Ta4WC5 (R-3m) | DFT-r2SCAN | average volume per atom: 10.9 Å^3/atom
PuHI2 (R3m, no. 160) | r2SCAN+rVV10 | average volume per atom: 27.8 Å^3/atom
Sr2PdAgIn4 (Amm2, no. 38) | DFT-r2SCAN | average volume per atom: 25.5 Å^3/atom
Zr2V3Mo (R-3m, no. 166) | DFT-r2SCAN | average volume per atom: 17.0 Å^3/atom
CsPbTaO4 (P2_1/m, no. 11) | r2SCAN+rVV10 | average volume per atom: 20.7 Å^3/atom
Cs2MgS2 (Ibam, no. 72) | r2SCAN+rVV10 | average volume per atom: 32.9 Å^3/atom
Pb5Ga2Cl12 (C2/m, no. 12) | r2SCAN+rVV10 | average volume per atom: 27.9 Å^3/atom
Nd3Tb(PO4)4 (Cm, no. 8) | DFT-r2SCAN | average volume per atom: 12.9 Å^3/atom
Sc2Nb4In3C3 (C2/c, no. 15) | DFT-r2SCAN | average volume per atom: 16.5 Å^3/atom
Tm2(C2O4)3·6H2O (P-1, no. 2) | r2SCAN+rVV10 | average volume per atom: 9.4 Å^3/atom; vs measured: volume = 10.06 Å³/atom (295 K, diffraction)
Sr2FeTiO6 (Fm-3m) | r2SCAN+U | average volume per atom: 11.7 Å^3/atom
Zr6Bi2Sb (P-62m, no. 189) | DFT-r2SCAN | average volume per atom: 23.6 Å^3/atom
Pd5AgP (P4/mmm, no. 123) | DFT-r2SCAN | average volume per atom: 15.3 Å^3/atom
K2ScCl5 (Pnma, no. 62) | r2SCAN+rVV10 | average volume per atom: 26.9 Å^3/atom
MgAu5Zn (P4/mmm, no. 123) | DFT-r2SCAN | average volume per atom: 17.8 Å^3/atom
LaPdZnGa2 (I-4m2) | DFT-r2SCAN | average volume per atom: 19.6 Å^3/atom
BaCaAu2 (Amm2, no. 38) | DFT-r2SCAN | average volume per atom: 29.6 Å^3/atom
K4UTa3O12 (Im-3m) | r2SCAN+U | average volume per atom: 13.5 Å^3/atom
RbSrMgBr5 (C2/c) | r2SCAN+rVV10 | average volume per atom: 37.3 Å^3/atom
Au(HF2)F4 (C2, no. 5) | r2SCAN+rVV10 | average volume per atom: 11.6 Å^3/atom
Nb2RhZn (P4/mmm, no. 123) | DFT-r2SCAN | average volume per atom: 15.6 Å^3/atom
Mg2Pt2In (C2/c, no. 15) | DFT-r2SCAN | average volume per atom: 18.5 Å^3/atom
NiPdAu (Cmcm) | DFT-r2SCAN | average volume per atom: 14.6 Å^3/atom
La2CuAu (P21/m) | DFT-r2SCAN | average volume per atom: 26.5 Å^3/atom
CaZn2As2 (P-3m1, no. 164) | DFT-r2SCAN | average volume per atom: 20.8 Å^3/atom; vs measured: volume = 21.03 Å³/atom (diffraction)
Zn3ScGaO6 (R3m, no. 160) | DFT-r2SCAN | average volume per atom: 11.5 Å^3/atom
BaCaGa2 (P4/mmm, no. 123) | DFT-r2SCAN | average volume per atom: 28.9 Å^3/atom
V5MoMn4 (P4/mmm, no. 123) | DFT-r2SCAN | average volume per atom: 13.5 Å^3/atom
Ga2CrTe4 (P-3m1, no. 164) | r2SCAN+rVV10 | average volume per atom: 29.5 Å^3/atom
KSbIF3 (P-1, no. 2) | DFT-r2SCAN | average volume per atom: 22.8 Å^3/atom
Dy5C2Br9 (P2_1/c, no. 14) | r2SCAN+rVV10 | average volume per atom: 27.9 Å^3/atom; vs measured: volume = 28.27 Å³/atom (293 K, diffraction)
Ca4Pd4As3 (C2/c) | DFT-r2SCAN | average volume per atom: 20.2 Å^3/atom